Relaxed structures from a DFT study of K on Ta's site in Ta3N5 (Cmcm)

They can include metastable forms and reference structures, such as a clean host or a free molecule. Learned potentials proposed many of the starting structures, and made any amorphous part.

A periodic cell (KN50Ta29, charge -3, atomic moments summing to 0.8 μB), relaxed in r2SCAN with forces of up to 0.17 eV/Å left:
80
Lattice="0 -10.2616 0 0 0 10.2984 -9.6807 -5.1308 0" pbc="T T T"
Ta -7.734 -11.649 0.626
Ta -3.861 -11.627 0.637
Ta -9.673 -6.489 0.58
Ta -5.807 -6.492 0.637
Ta -1.934 -6.515 0.624
N -0.001 -7.083 0.733
N -5.803 -12.227 0.759
N -7.747 -7.077 0.756
N -3.878 -7.097 0.76
N -1.93 -1.949 0.755
N -0.001 -9.763 1.108
N -7.729 -9.806 1.242
N -3.903 -9.775 1.236
N -1.969 -4.679 1.241
N -5.788 -4.645 1.236
N -5.815 -7.564 2.543
N -0.002 -2.536 2.47
N -3.871 -2.43 2.533
N -7.729 -12.701 2.562
Ta -7.73 -8.29 2.564
Ta -3.892 -8.235 2.572
Ta -0.011 -8.243 2.608
N -1.953 -7.582 2.567
Ta -1.973 -3.159 2.557
Ta -5.811 -3.103 2.575
N -9.674 -14.996 3.671
N -7.673 -9.787 3.928
N -3.874 -9.756 3.932
N -1.993 -4.664 3.924
N -5.794 -4.626 3.931
N -5.764 -12.199 4.333
N -9.677 -12.134 4.28
N -7.746 -7.101 4.32
N -3.913 -7.061 4.336
N -1.947 -1.989 4.309
Ta -0.004 -1.344 4.257
Ta -3.849 -11.606 4.538
Ta -5.828 -6.475 4.542
Ta -7.761 -11.689 4.584
Ta -1.917 -6.562 4.583
Ta -7.737 -8.896 5.723
Ta -1.938 -3.768 5.714
Ta -3.892 -8.843 5.772
Ta -5.777 -3.709 5.773
N -7.564 -13.238 5.95
N -5.821 -8.237 5.911
N -3.849 -3.107 5.917
N -9.677 -8.49 5.962
N -2.101 -8.119 5.952
K -9.664 -14.253 6.092
N -0.064 -1.102 6.188
N -7.724 -10.693 6.397
N -3.838 -10.722 6.379
N -5.843 -5.588 6.378
N -1.956 -5.565 6.394
Ta -3.84 -12.262 7.742
Ta -7.724 -12.237 7.716
Ta -5.82 -7.131 7.743
Ta -1.933 -7.111 7.711
N -5.737 -12.961 7.79
N -7.726 -7.881 7.777
N -3.936 -7.825 7.79
Ta -9.673 -7.247 7.802
N -1.952 -2.765 7.784
N -9.674 -12.636 7.943
N -9.668 -5.602 8.955
N -7.632 -10.729 9.099
N -3.859 -10.731 9.077
N -5.808 -5.602 9.078
N -2.031 -5.605 9.098
N -7.719 -13.427 9.543
N -1.958 -8.308 9.534
Ta -0.005 -8.842 9.627
N -5.815 -8.271 9.588
N 0.001 -3.228 9.632
N -3.866 -3.138 9.596
Ta -7.727 -8.899 9.69
Ta -3.89 -8.877 9.674
Ta -1.965 -3.771 9.682
Ta -5.801 -3.746 9.674

A periodic cell (KN50Ta29, charge -1, atomic moments summing to 0.7 μB), relaxed in r2SCAN with forces of up to 0.47 eV/Å left:
80
Lattice="0 -10.2616 0 0 0 10.2984 -9.6807 -5.1308 0" pbc="T T T"
Ta -7.716 -11.662 0.63
Ta -3.858 -11.606 0.641
Ta -9.669 -6.475 0.612
Ta -5.803 -6.475 0.646
Ta -1.942 -6.526 0.628
N -9.676 -12.222 0.732
N -5.79 -12.232 0.766
N -7.737 -7.072 0.765
N -3.877 -7.099 0.768
N -1.933 -1.945 0.763
N -9.678 -14.903 1.135
N -3.876 -9.764 1.246
N -5.796 -4.633 1.243
N -7.686 -9.811 1.255
N -1.995 -4.68 1.253
N -9.678 -7.68 2.427
N -7.718 -12.674 2.573
Ta -7.677 -8.299 2.562
Ta -3.878 -8.224 2.591
Ta -0.005 -8.193 2.636
N -5.804 -7.557 2.563
N -1.952 -7.555 2.579
Ta -2.01 -3.167 2.562
Ta -5.811 -3.094 2.598
N -3.871 -2.418 2.563
N -9.658 -14.891 3.759
N -3.883 -9.741 3.941
N -5.789 -4.612 3.938
N -7.638 -9.764 3.954
Ta -9.674 -6.435 4.02
N -2.022 -4.632 3.951
N -9.675 -12.052 4.242
N -7.761 -7.052 4.312
N -1.914 -1.922 4.315
N -5.768 -12.198 4.376
N -3.902 -7.054 4.369
Ta -3.853 -11.575 4.542
Ta -5.815 -6.443 4.547
Ta -7.771 -11.682 4.595
Ta -1.899 -6.551 4.593
Ta -7.669 -8.886 5.734
Ta -1.998 -3.754 5.733
Ta -3.85 -8.821 5.792
Ta -5.819 -3.689 5.799
N -7.641 -13.261 5.941
N -5.817 -8.249 5.918
N -2.029 -8.129 5.94
N -3.848 -3.122 5.921
N -9.67 -8.214 5.964
N 0 -1.676 6.016
K -9.677 -14.625 6.321
N -7.816 -10.669 6.412
N -3.797 -10.711 6.384
N -5.875 -5.582 6.384
N -1.855 -5.536 6.411
Ta -7.753 -12.246 7.703
Ta -1.905 -7.113 7.7
N -5.751 -12.951 7.765
Ta -3.85 -12.246 7.753
N -7.723 -7.853 7.798
N -3.914 -7.815 7.771
Ta -5.805 -7.115 7.761
N -1.941 -2.722 7.792
N -9.673 -12.695 7.934
Ta -9.667 -7.329 8.025
N -9.67 -5.61 8.942
N -7.627 -10.735 9.1
N -3.866 -10.726 9.088
N -5.797 -5.596 9.09
N -2.025 -5.605 9.102
N -7.718 -13.419 9.546
N -1.95 -8.295 9.541
N -5.794 -8.269 9.584
N -3.874 -3.136 9.584
Ta -7.667 -8.927 9.718
Ta -3.873 -8.87 9.689
Ta -0.002 -8.811 9.672
N -9.674 -8.404 9.677
Ta -2.008 -3.791 9.717
Ta -5.805 -3.738 9.688

A periodic cell (KN50Ta29, charge +1, atomic moments summing to 0.7 μB), relaxed in r2SCAN with forces of up to 1.06 eV/Å left:
80
Lattice="0 -10.2616 0 0 0 10.2984 -9.6807 -5.1308 0" pbc="T T T"
Ta -7.75 -11.611 0.612
Ta -3.884 -11.634 0.615
Ta -9.655 -6.465 0.629
Ta -5.795 -6.47 0.625
N -9.679 -12.224 0.714
N -5.821 -12.229 0.731
N -7.731 -7.084 0.737
Ta -1.943 -6.544 0.672
N -1.924 -1.986 0.721
N -3.886 -7.108 0.77
N -0.006 -9.772 1.121
N -7.723 -9.756 1.244
N -3.881 -9.777 1.216
N -5.834 -4.638 1.216
N -2.019 -4.67 1.253
Ta -5.829 -13.35 2.545
N -1.953 -7.569 2.539
Ta -1.979 -3.083 2.531
N -3.877 -2.419 2.52
Ta -9.645 -13.361 2.628
N -7.737 -12.647 2.558
Ta -3.877 -8.256 2.605
Ta -7.722 -8.23 2.6
N -5.801 -7.548 2.603
N -0.005 -2.358 2.552
N -9.484 -14.965 3.688
N -3.85 -9.786 3.914
N -7.757 -9.706 3.949
N -5.715 -4.628 3.894
N -1.863 -4.597 3.889
N -5.796 -12.206 4.321
N -0.033 -7.036 4.287
N -1.979 -2.029 4.348
Ta -0.057 -1.286 4.316
N -7.759 -6.982 4.422
Ta -1.887 -6.403 4.397
Ta -3.895 -11.622 4.511
N -3.81 -7.159 4.469
Ta -5.783 -6.44 4.529
Ta -7.811 -11.661 4.582
N -0.994 -10.053 5.745
Ta -7.838 -8.813 5.736
Ta -5.754 -3.664 5.718
Ta -4.048 -8.901 5.788
Ta -1.915 -3.704 5.763
N -7.596 -13.211 5.889
N -5.876 -8.325 5.912
N -3.824 -3.144 5.902
N -1.693 -9.143 6.039
N -0.039 -2.892 5.983
N -1.891 -5.68 6.275
N -4.031 -10.766 6.36
N -7.948 -10.64 6.388
N -5.81 -5.581 6.353
K -8.331 -5.05 6.875
Ta -7.787 -12.205 7.647
N -3.78 -7.838 7.568
N -5.78 -12.97 7.748
Ta -3.906 -12.275 7.734
Ta -5.752 -7.129 7.737
N -7.722 -7.74 7.769
N -0.005 -7.659 7.831
Ta -1.85 -7.01 7.792
N -1.989 -2.782 7.769
Ta -0.057 -2.236 7.997
N -0.08 -0.517 8.956
N -7.614 -10.711 9.088
N -3.82 -10.747 9.065
N -5.807 -5.606 9.058
N -1.948 -5.607 9.09
N -7.76 -13.43 9.49
N -5.739 -8.277 9.495
Ta -0.023 -8.833 9.646
N -9.674 -8.424 9.585
N -1.957 -8.266 9.553
N -3.901 -3.163 9.58
Ta -7.64 -8.896 9.695
Ta -3.836 -8.909 9.7
Ta -5.854 -3.737 9.656
Ta -2.042 -3.773 9.75

A periodic cell (KN50Ta29, charge +3, atomic moments summing to 0.7 μB), relaxed in r2SCAN with forces of up to 0.48 eV/Å left:
80
Lattice="0 -10.2616 0 0 0 10.2984 -9.6807 -5.1308 0" pbc="T T T"
Ta -7.746 -11.622 0.58
Ta -3.892 -11.629 0.612
Ta -9.64 -6.476 0.629
Ta -5.795 -6.456 0.621
N -5.827 -12.233 0.73
N -7.723 -7.096 0.749
N -0.008 -7.107 0.724
Ta -1.977 -6.532 0.676
N -1.92 -1.976 0.745
N -3.895 -7.103 0.765
N -9.66 -14.914 1.191
N -7.668 -9.779 1.228
N -3.874 -9.777 1.224
N -5.852 -4.629 1.211
N -2.078 -4.659 1.254
N -9.662 -7.597 2.525
N -1.966 -7.52 2.538
Ta -2.04 -3.103 2.525
N -3.899 -2.416 2.538
Ta -9.67 -13.306 2.577
Ta -5.849 -13.349 2.552
N -7.753 -12.644 2.566
Ta -7.642 -8.303 2.57
Ta -3.865 -8.271 2.606
N -5.774 -7.568 2.604
N -9.645 -15.011 3.624
N -3.828 -9.77 3.932
N -5.704 -4.623 3.89
N -1.859 -4.573 3.9
N -7.745 -9.739 3.958
Ta -9.676 -6.609 4.196
N -5.808 -12.206 4.343
N -0.06 -7.107 4.319
N -7.722 -6.996 4.396
Ta -1.889 -6.375 4.402
N -1.968 -1.989 4.359
Ta -3.899 -11.611 4.518
N -3.794 -7.159 4.501
Ta -5.764 -6.425 4.516
Ta -7.829 -11.692 4.576
N -0.957 -10.061 5.718
Ta -7.851 -8.849 5.74
Ta -5.763 -3.662 5.734
Ta -4.102 -8.864 5.8
Ta -1.929 -3.692 5.783
N -7.622 -13.243 5.892
N -5.902 -8.367 5.925
N -3.827 -3.136 5.899
N -0.029 -2.836 5.928
N -1.623 -9.206 5.986
N -1.883 -5.662 6.288
N -5.819 -5.593 6.342
N -8.009 -10.661 6.389
N -3.955 -10.748 6.37
K -8.326 -5.101 6.849
Ta -7.81 -12.228 7.633
N -3.761 -7.811 7.556
N -5.788 -12.954 7.736
Ta -3.905 -12.258 7.729
N -7.724 -7.75 7.766
N -0.046 -7.72 7.819
Ta -5.756 -7.122 7.751
Ta -1.871 -6.953 7.829
N -1.975 -2.773 7.761
Ta -0.049 -2.227 8.005
N -0.071 -0.52 8.988
N -7.651 -10.723 9.068
N -3.819 -10.742 9.075
N -5.808 -5.603 9.056
N -1.912 -5.572 9.114
N -7.771 -13.425 9.483
N -5.738 -8.28 9.485
Ta -0.035 -8.82 9.648
N -9.666 -8.409 9.598
N -1.964 -8.253 9.572
N -3.903 -3.151 9.573
Ta -7.629 -8.906 9.679
Ta -3.837 -8.907 9.711
Ta -5.853 -3.725 9.652
Ta -2.044 -3.736 9.762

A periodic cell (KN100Ta59, charge -4), relaxed in r2SCAN:
160
Lattice="5.8084 -5.1308 10.2984 5.8084 -5.1308 -10.2984 13.553 5.1308 0" pbc="T T T"
Ta 15.493 -1.365 -9.678
N 13.554 -1.962 -9.547
N 5.808 -4.649 -9.164
Ta 9.688 -3.11 -7.713
Ta 13.559 -3.109 -7.726
N 11.639 -2.424 -7.735
N 15.484 -2.428 -7.743
N 5.81 -4.762 -6.615
N 9.692 -4.642 -6.366
N 13.552 -4.645 -6.373
N 15.482 0.485 -6.372
N 9.724 -1.941 -5.957
N 13.576 -1.966 -5.914
N 17.416 -2.041 -5.943
N 21.291 -2.022 -5.926
Ta 19.352 -1.36 -5.92
Ta 11.635 -1.368 -5.767
Ta 15.513 -1.366 -5.752
Ta 9.654 -6.495 -5.75
Ta 7.724 -1.415 -5.718
Ta 13.574 -3.755 -4.531
Ta 17.445 -3.807 -4.546
Ta 9.71 -3.719 -4.523
Ta 15.477 1.405 -4.529
N 11.648 -3.136 -4.385
N 15.482 -3.148 -4.385
N 13.537 1.991 -4.396
K 5.831 -3.873 -4.276
N 19.364 -3.549 -4.3
N 3.694 -2.962 -4.341
N 7.946 -2.945 -4.339
N 19.235 -0.966 -4.063
N 9.634 -5.601 -3.92
N 13.553 -5.609 -3.924
N 11.632 -0.481 -3.915
N 15.533 -0.479 -3.92
N 7.711 -0.42 -3.88
N 11.617 -7.812 -2.591
Ta 9.671 -7.144 -2.586
Ta 13.554 -7.146 -2.573
N 13.57 -2.724 -2.557
N 21.31 -2.736 -2.564
Ta 19.355 -2.061 -2.599
Ta 3.873 -1.979 -2.57
Ta 7.762 -1.974 -2.563
Ta 11.638 -2.025 -2.551
Ta 15.506 -2.026 -2.583
N 11.609 2.386 -2.568
Ta 13.545 3.106 -2.568
N 17.405 -2.767 -2.55
N 9.751 -2.716 -2.501
N 15.429 2.417 -2.511
N 5.815 -2.392 -2.32
N 19.377 -0.472 -1.261
N 9.691 -5.618 -1.222
N 13.562 -5.62 -1.222
N 17.435 -5.626 -1.225
N 21.301 -5.617 -1.232
N 3.768 -0.458 -1.191
N 7.851 -0.455 -1.187
N 11.631 -0.499 -1.218
N 15.478 -0.493 -1.229
N 9.684 -8.287 -0.764
N 13.547 -8.28 -0.762
N 9.683 1.976 -0.752
N 3.852 -3.175 -0.744
N 7.773 -3.166 -0.736
N 11.648 -3.171 -0.72
N 15.492 -3.161 -0.742
N 19.363 -3.222 -0.673
N 13.526 1.954 -0.74
Ta 11.608 -8.896 -0.636
Ta 9.696 -3.77 -0.62
Ta 13.572 -3.778 -0.604
Ta 17.437 -3.771 -0.626
Ta 21.293 -3.762 -0.625
Ta 5.813 -3.726 -0.65
Ta 7.753 1.384 -0.609
Ta 11.609 1.354 -0.613
Ta 15.48 1.366 -0.632
Ta 9.699 -6.515 0.633
Ta 13.536 -6.519 0.64
Ta 17.422 -6.505 0.621
Ta 3.86 -1.364 0.622
Ta 7.758 -1.367 0.625
Ta 11.62 -1.4 0.63
Ta 15.489 -1.382 0.613
Ta 19.367 -1.363 0.596
Ta 13.546 3.756 0.594
N 11.619 -7.095 0.748
N 15.492 -7.105 0.762
N 9.688 -1.979 0.777
N 13.559 -1.975 0.781
N 17.426 -1.97 0.752
N 21.299 -1.967 0.753
N 5.81 -1.948 0.754
N 11.61 3.154 0.758
N 15.48 3.156 0.761
N 9.695 -4.665 1.238
N 13.565 -4.663 1.237
N 17.398 -4.664 1.237
N 21.317 -4.656 1.231
N 5.803 -4.64 1.215
N 3.892 0.482 1.242
N 7.735 0.488 1.241
N 11.58 0.456 1.219
N 15.493 0.462 1.221
N 19.351 -2.425 2.545
N 13.546 2.583 2.5
Ta 11.616 -8.285 2.638
N 9.669 -7.585 2.572
N 13.571 -7.58 2.575
Ta 5.796 -3.112 2.557
Ta 9.667 -3.144 2.588
Ta 13.56 -3.136 2.595
Ta 17.431 -3.119 2.561
Ta 21.294 -3.112 2.572
N 11.615 -2.469 2.581
N 3.87 -2.433 2.564
N 7.736 -2.432 2.573
N 15.497 -2.446 2.572
Ta 11.6 1.983 2.565
Ta 15.491 1.983 2.563
N 17.454 -4.651 3.923
N 5.795 -4.638 3.915
N 9.624 -4.646 3.938
N 13.6 -4.64 3.94
N 11.588 0.445 3.91
N 15.523 0.45 3.912
N 11.621 -6.985 4.28
N 21.266 -1.948 4.336
N 5.793 -1.952 4.379
N 9.662 -1.957 4.37
N 17.433 -1.988 4.369
N 13.555 -1.94 4.376
Ta 7.729 -1.366 4.531
Ta 11.599 -1.397 4.531
Ta 15.506 -1.395 4.531
Ta 19.361 -1.361 4.519
Ta 9.706 -6.547 4.582
Ta 9.667 -3.762 5.744
Ta 13.554 -3.762 5.749
Ta 5.797 -3.756 5.76
Ta 17.43 -3.769 5.765
Ta 15.474 1.33 5.756
N 7.735 -3.151 5.905
N 11.612 -3.161 5.902
N 15.494 -3.169 5.903
N 3.885 -3.143 5.909
N 9.716 -5.558 6.413
N 11.502 -0.522 6.371
N 15.617 -0.521 6.369
N 19.354 -0.477 6.363
N 9.672 -2.698 7.733
N 13.556 -2.677 7.732
Ta 11.607 -2.028 7.72
Ta 15.498 -2.022 7.721
N 19.345 -0.492 9.036
N 11.614 -3.175 9.539
Ta 9.669 -3.752 9.694

A periodic cell (KN100Ta59, charge -2), relaxed in r2SCAN with forces of up to 0.14 eV/Å left:
160
Lattice="5.8084 -5.1308 10.2984 5.8084 -5.1308 -10.2984 13.553 5.1308 0" pbc="T T T"
Ta 15.484 -1.378 -9.681
N 13.544 -1.967 -9.554
N 5.814 -4.658 -9.155
N 15.464 -2.451 -7.762
Ta 9.679 -3.108 -7.717
Ta 13.539 -3.114 -7.731
N 11.625 -2.415 -7.732
N 5.807 -4.685 -6.546
N 9.693 -4.637 -6.379
N 13.543 -4.644 -6.378
N 15.466 0.493 -6.376
Ta 19.359 -1.351 -6.175
N 17.404 -1.984 -6.016
N 21.312 -1.982 -6.014
N 9.707 -1.961 -5.934
N 13.569 -1.969 -5.914
Ta 9.657 -6.471 -5.772
Ta 11.623 -1.371 -5.765
Ta 15.505 -1.344 -5.772
Ta 7.71 -1.427 -5.708
Ta 17.393 -3.771 -4.56
Ta 13.554 -3.752 -4.537
Ta 9.671 -3.716 -4.515
Ta 15.501 1.409 -4.519
N 15.509 -3.164 -4.4
N 11.639 -3.147 -4.394
N 19.361 -3.057 -4.379
N 3.764 -3.015 -4.36
N 7.855 -3.014 -4.355
N 13.537 1.988 -4.401
N 19.356 -1.569 -4.207
K 5.812 -4.325 -3.991
N 9.61 -5.612 -3.933
N 13.548 -5.606 -3.93
N 11.622 -0.479 -3.92
N 15.559 -0.485 -3.932
N 7.707 -0.435 -3.891
N 11.599 -7.81 -2.604
Ta 9.664 -7.138 -2.566
Ta 13.551 -7.143 -2.578
N 13.577 -2.718 -2.578
Ta 3.891 -1.994 -2.608
Ta 7.743 -1.995 -2.601
Ta 11.633 -2.027 -2.571
Ta 15.509 -2.02 -2.57
N 11.601 2.415 -2.579
Ta 13.546 3.101 -2.583
N 17.407 -2.779 -2.515
N 21.313 -2.773 -2.516
N 9.735 -2.722 -2.536
N 15.444 2.412 -2.542
N 5.815 -2.442 -2.345
Ta 19.363 -2.119 -2.317
N 19.361 -0.467 -1.298
N 9.672 -5.623 -1.222
N 13.551 -5.618 -1.229
N 17.402 -5.627 -1.222
N 21.32 -5.622 -1.23
N 3.789 -0.464 -1.209
N 7.836 -0.468 -1.2
N 11.63 -0.499 -1.232
N 15.482 -0.498 -1.236
N 13.548 -8.28 -0.775
N 3.852 -3.181 -0.763
N 7.775 -3.175 -0.753
N 9.675 1.971 -0.769
N 13.53 1.954 -0.765
N 9.698 -8.29 -0.742
N 11.637 -3.165 -0.744
N 15.471 -3.165 -0.733
Ta 11.623 -8.898 -0.624
Ta 9.689 -3.767 -0.624
Ta 13.549 -3.782 -0.61
Ta 17.377 -3.795 -0.596
Ta 21.349 -3.787 -0.594
Ta 5.811 -3.672 -0.621
N 19.36 -3.257 -0.631
Ta 7.746 1.369 -0.619
Ta 11.606 1.352 -0.635
Ta 15.483 1.366 -0.65
Ta 9.699 -6.507 0.644
Ta 13.54 -6.519 0.633
Ta 17.413 -6.517 0.626
Ta 3.863 -1.357 0.599
Ta 7.769 -1.367 0.611
Ta 11.618 -1.399 0.615
Ta 15.477 -1.384 0.617
Ta 13.546 3.759 0.553
N 11.621 -7.095 0.748
N 5.818 -1.974 0.735
Ta 19.361 -1.37 0.684
N 11.608 3.153 0.739
N 15.487 3.16 0.736
N 15.487 -7.114 0.751
N 9.688 -1.986 0.769
N 13.55 -1.975 0.777
N 17.417 -1.973 0.759
N 21.296 -1.968 0.758
N 9.705 -4.657 1.233
N 13.552 -4.661 1.228
N 21.334 -4.671 1.247
N 5.814 -4.648 1.213
N 3.895 0.481 1.23
N 7.721 0.483 1.233
N 11.568 0.456 1.2
N 15.502 0.462 1.203
N 17.374 -4.673 1.252
N 13.55 2.582 2.448
N 3.895 -2.451 2.533
N 19.345 -2.415 2.546
Ta 11.561 1.984 2.528
Ta 15.54 1.987 2.524
Ta 11.618 -8.239 2.637
N 9.664 -7.574 2.567
N 13.574 -7.569 2.567
Ta 5.813 -3.115 2.574
Ta 9.671 -3.142 2.595
Ta 13.549 -3.147 2.593
Ta 17.409 -3.12 2.574
Ta 21.303 -3.11 2.579
N 11.614 -2.454 2.584
N 7.744 -2.428 2.574
N 15.484 -2.436 2.575
N 5.8 -4.641 3.915
N 9.619 -4.644 3.939
N 13.602 -4.647 3.939
N 17.437 -4.646 3.927
N 11.592 0.473 3.915
N 15.518 0.474 3.916
N 11.617 -6.965 4.258
N 5.793 -1.959 4.379
N 17.42 -1.968 4.377
N 21.271 -1.96 4.353
N 9.673 -1.941 4.383
N 13.552 -1.947 4.372
Ta 7.733 -1.361 4.527
Ta 11.615 -1.381 4.525
Ta 15.485 -1.379 4.526
Ta 19.361 -1.365 4.533
Ta 9.716 -6.556 4.588
Ta 9.673 -3.758 5.739
Ta 13.552 -3.762 5.739
Ta 15.523 1.361 5.739
Ta 5.806 -3.754 5.76
Ta 17.424 -3.763 5.765
N 3.851 -3.163 5.898
N 7.734 -3.158 5.903
N 11.614 -3.141 5.897
N 15.487 -3.149 5.903
N 9.73 -5.565 6.403
N 11.672 -0.468 6.373
N 15.437 -0.47 6.372
N 19.357 -0.474 6.362
N 9.674 -2.674 7.72
N 13.55 -2.685 7.724
Ta 11.616 -2.023 7.721
Ta 15.478 -2.022 7.724
N 19.352 -0.485 9.02
N 11.613 -3.171 9.523
Ta 9.672 -3.757 9.679

A periodic cell (KN100Ta59), relaxed in r2SCAN:
160
Lattice="5.8084 -5.1308 10.2984 5.8084 -5.1308 -10.2984 13.553 5.1308 0" pbc="T T T"
Ta 15.479 -1.37 -9.669
N 13.55 -1.962 -9.543
N 5.806 -4.726 -8.905
Ta 9.693 -3.09 -7.718
Ta 13.528 -3.124 -7.725
N 15.447 -2.459 -7.747
N 11.622 -2.411 -7.73
N 5.812 -4.885 -7.432
N 9.702 -4.628 -6.376
N 13.544 -4.647 -6.369
N 15.456 0.51 -6.374
Ta 19.366 -1.392 -6.308
N 17.415 -1.929 -6.042
N 21.32 -1.935 -6.039
N 9.711 -1.951 -5.931
N 13.566 -1.966 -5.912
Ta 9.676 -6.463 -5.773
Ta 11.632 -1.36 -5.76
Ta 15.499 -1.334 -5.779
Ta 7.732 -1.42 -5.698
Ta 13.562 -3.754 -4.53
Ta 17.4 -3.763 -4.543
Ta 9.694 -3.721 -4.512
N 19.372 -3.005 -4.474
Ta 15.478 1.409 -4.514
N 15.517 -3.155 -4.412
N 11.647 -3.14 -4.389
N 3.739 -3.02 -4.355
N 7.873 -3.024 -4.359
N 13.53 2.009 -4.371
K 5.805 -4.259 -4.321
N 19.37 -1.535 -4.285
N 9.645 -5.616 -3.926
N 13.55 -5.61 -3.915
N 11.62 -0.471 -3.916
N 15.542 -0.48 -3.936
N 7.711 -0.439 -3.887
Ta 9.653 -7.136 -2.555
Ta 13.574 -7.144 -2.559
N 13.585 -2.713 -2.579
Ta 3.885 -2.01 -2.605
Ta 7.743 -2.014 -2.606
Ta 11.64 -2.019 -2.573
Ta 15.511 -2.011 -2.58
N 11.607 2.431 -2.558
Ta 13.539 3.136 -2.58
N 11.601 -7.882 -2.492
N 17.421 -2.761 -2.545
N 21.311 -2.752 -2.536
N 9.738 -2.711 -2.531
N 15.43 2.432 -2.52
N 5.81 -2.526 -2.403
Ta 19.361 -2.06 -2.371
N 19.352 -0.451 -1.319
N 9.665 -5.61 -1.225
N 13.563 -5.605 -1.227
N 17.414 -5.616 -1.22
N 21.323 -5.618 -1.216
N 3.815 -0.47 -1.202
N 7.812 -0.472 -1.204
N 11.647 -0.491 -1.233
N 15.475 -0.49 -1.242
N 3.85 -3.173 -0.754
N 7.776 -3.169 -0.754
N 9.676 1.974 -0.758
N 9.682 -8.286 -0.715
N 13.556 -8.282 -0.738
Ta 5.817 -3.669 -0.659
N 11.645 -3.158 -0.745
N 15.486 -3.15 -0.746
N 19.36 -3.225 -0.682
N 13.529 1.987 -0.723
Ta 11.618 -8.839 -0.63
Ta 13.561 -3.757 -0.616
Ta 17.396 -3.78 -0.604
Ta 21.327 -3.781 -0.594
Ta 9.693 -3.743 -0.627
Ta 11.585 1.345 -0.628
Ta 7.742 1.363 -0.618
Ta 15.504 1.36 -0.645
Ta 13.546 3.645 0.547
Ta 9.643 -6.475 0.625
Ta 13.594 -6.486 0.619
Ta 17.433 -6.499 0.626
Ta 3.873 -1.355 0.607
Ta 7.77 -1.365 0.61
Ta 11.621 -1.403 0.617
Ta 15.48 -1.389 0.613
N 11.619 -7.07 0.731
N 5.822 -1.977 0.732
N 21.276 -1.954 0.75
Ta 19.343 -1.356 0.669
N 15.504 -7.1 0.751
N 9.692 -1.987 0.765
N 13.555 -1.97 0.777
N 17.418 -1.972 0.757
N 11.604 3.147 0.788
N 15.493 3.155 0.784
N 17.396 -4.656 1.248
N 21.319 -4.655 1.248
N 5.816 -4.647 1.211
N 9.691 -4.644 1.236
N 13.58 -4.644 1.228
N 3.89 0.487 1.237
N 7.722 0.482 1.233
N 11.536 0.45 1.202
N 15.535 0.456 1.202
Ta 11.617 -8.034 2.547
N 3.926 -2.462 2.546
N 19.342 -2.392 2.55
Ta 11.507 1.948 2.547
Ta 15.607 1.95 2.54
N 13.556 2.448 2.515
N 9.643 -7.514 2.558
N 13.588 -7.51 2.56
Ta 5.839 -3.128 2.564
Ta 9.677 -3.132 2.6
Ta 13.552 -3.132 2.599
Ta 17.408 -3.114 2.578
Ta 21.285 -3.088 2.578
N 7.753 -2.424 2.579
N 11.617 -2.44 2.589
N 15.488 -2.426 2.583
N 5.808 -4.643 3.94
N 9.639 -4.642 3.949
N 13.575 -4.642 3.945
N 17.443 -4.634 3.935
N 11.569 0.477 3.934
N 15.558 0.478 3.937
N 11.615 -7.058 4.299
N 5.806 -1.969 4.389
N 17.419 -1.965 4.389
N 9.675 -1.948 4.399
N 13.553 -1.942 4.385
N 21.264 -1.949 4.361
Ta 7.734 -1.36 4.539
Ta 11.613 -1.382 4.539
Ta 15.485 -1.379 4.54
Ta 9.696 -6.549 4.602
Ta 19.351 -1.369 4.55
Ta 9.674 -3.755 5.749
Ta 13.548 -3.76 5.75
Ta 17.417 -3.756 5.775
Ta 5.808 -3.749 5.752
Ta 15.532 1.37 5.755
N 7.727 -3.157 5.934
N 3.863 -3.15 5.914
N 11.612 -3.134 5.913
N 15.487 -3.14 5.914
N 9.727 -5.569 6.411
N 11.686 -0.457 6.385
N 15.427 -0.456 6.386
N 19.349 -0.462 6.398
N 9.675 -2.663 7.736
N 13.554 -2.678 7.734
Ta 11.627 -2.013 7.734
Ta 15.478 -2.012 7.735
N 19.35 -0.459 9.137
N 11.617 -3.163 9.531
Ta 9.683 -3.763 9.686
